| crystal | space group | case | method | theoretical direct gap Eg,dir [eV] | experimental value |
|---|---|---|---|---|---|
| wurtzite-stannite Cu2ZnGeS4 | Pmn21 | -1.6% uniaxial strain along [010] | HSEsol | 1.750 | unstrained Cu2ZnGeS4 (Pmn21): smallest direct gap 2.38 eV (300 K, electrolyte electroreflectance) |
| Rb2SnPo2 | Ibam | - | DD-RSH-CAM | 1.585 | - |
| C18H8N4O2 | C2/m | uniaxial strain ε = -2% along [100] | HSE06+D3(BJ) | 2.780 | - |
| C5BCl2MnO5 | Fdd2 | under 3 GPa pressure | HSE06+D3 | 4.979 | - |